Simulation summary

Q: What does DFT (LDA) give for diamond-cubic Ge (Fd-3m)?
A: The theoretical E_gap is 0.29 eV.

Q: What does DFT-PBE give for VMn2Si (Fm-3m)?
A: The theoretical E_gap is 0.00 eV.

Task: estimate the PW91 result for the (11-20) facet of barium disilicide (BaSi2) (P6/mmm) (10.3 Å thick layer).
Answer: theoretical E_gap 0.00 eV
As measured, bulk BaSi2 (phase not stated) has a band gap of 1.3 eV (approximate value).

Q: What does DFT-PBE give for the (010) facet of thallium tantalum sulfide TlTaS3 (Pnma) (3.5 Å thick layer)?
A: The theoretical E_gap is 1.25 eV.
Measurements on bulk TlTaS3 (chain structure of edge-sharing double octahedra, Pnma) find a band gap of 0.78 eV (powder, optical measurement).

Task: estimate the HSE06@PBE result for the (10-10) facet of wurtzite magnesium telluride (15.8 Å thick layer).
Answer: theoretical E_gap 3.27 eV
Experimentally, bulk MgTe (β, wurtzite, P63mc) has a band gap of 3.49 eV (direct).

Task: estimate the DFT-PBEsol result for the (110) facet of fluorite strontium fluoride (Fm-3m) (8.0 Å thick layer).
Answer: theoretical E_gap 5.69 eV

Q: What does HSEsol give for the (010) facet of ordered In0.5Sc0.25Al0.25N (Cm) (8.6 Å thick layer)?
A: The theoretical E_gap is 2.03 eV.

Task: estimate the DFT-HSE06 result for the (100) surface of ZrTiO4 (Pmma) (5.8 Å film).
Answer: theoretical E_gap 3.80 eV
When bulk ZrTiO4 (alloy, Pbcn) is measured, the band gap is 3.65 eV (diffuse reflectance at room temperature).

Task: estimate the HSE06@PBE result for a two-dimensional structure of 1T-tin diselenide (N = 3 layers).
Answer: theoretical E_gap 1.24 eV
Measurements on bulk SnSe2 (1T layered hexagonal (trigonal), P-3m1) find a band gap of 1.0 eV (optical absorption).

Task: estimate the PBE0@PBE result for SnZnSi2O6 (C2/c).
Answer: theoretical E_gap 4.97 eV

Task: estimate the PBE+D3(BJ) result for a two-dimensional structure of Sb2Se2Te (R3m) (N = 3 layers) (remark: doubtful: the gap is so narrow that the bands may be crossed or inverted).
Answer: theoretical E_gap 0.09 eV

Q: What does HSE06@PBE give for the (001) facet of barium molybdenum sulfide BaMoS4 (I4_1/a) (4.1 Å thick layer)?
A: The theoretical E_gap is 2.78 eV.

Task: estimate the RPBE result for the (0001) facet of beta-silicon nitride (7.3 Å thick layer).
Answer: theoretical E_gap 1.93 eV
As measured, bulk Si3N4 (Fd-3m) has a band gap of 4.85 eV (powder, soft X-ray emission and absorption).

Q: What does r²SCAN+rVV10 give for the (100) facet of ordered Mg0.8Cd0.2S (I-4m2) (6.0 Å thick layer)?
A: The theoretical E_gap is 3.08 eV.

Q: What does PBEsol0 give for the (11-20) facet of ordered Cd0.5Zn0.5O (P3m1) (13.5 Å thick layer)?
A: The theoretical E_gap is 2.56 eV.

Task: estimate the PBE0 result for geikielite (MgTiO3) (R-3).
Answer: theoretical E_gap 6.05 eV
Experiment gives it a band gap of 3.7 eV (geikielite).

Q: What does HSE06@PBE give for the (010) facet of tin silicide SnSi2 (Imm2) (H-passivated thin film, t = 6.1 Å)?
A: The theoretical E_gap is 1.71 eV.

Q: What does PBE0@PBE give for the (110) facet of cubic boron arsenide (16.9 Å thick layer)?
A: The theoretical E_gap is 1.68 eV.
When BAs (cubic, F-43m) is measured, the band gap is 2.1 eV (single crystal, (110) face, approximate, interior of cleaved surface, p-type, possible tip-induced band bending, scanning tunnelling spectroscopy).

Task: estimate the PBE+D3(BJ) result for a sheet of Hf2TeSe3 (P-3m1) (2 layers).
Answer: theoretical E_gap 0.00 eV

Task: estimate the DFT-PBE result for BaHfS3 (P3m1).
Answer: theoretical E_gap 1.48 eV

Task: estimate the HSE03 result for a two-dimensional structure of ordered Sn0.5Ge0.5SSe (P2/m) (1-layer-thick film).
Answer: theoretical E_gap 0.75 eV

Q: What does DFT-PBEsol give for the (10-10) facet of lithium hexafluoroaurate (LiAuF6) (R-3) (4.3 Å thick layer)?
A: The theoretical E_gap is 0.37 eV.

Task: estimate the HSE06@PBE result for a two-dimensional structure of ordered MoS1.5Se0.5 (P2/m) (N = 2 layers).
Answer: theoretical E_gap 1.73 eV
In the lab, MoS1.5Se0.5 (alloy, P63/mmc) shows an optical gap of 1.79 eV (1 layer, photoluminescence).

Task: estimate the HSE06@PBE result for Ba2HfZrSO5 (Imma).
Answer: theoretical E_gap 3.92 eV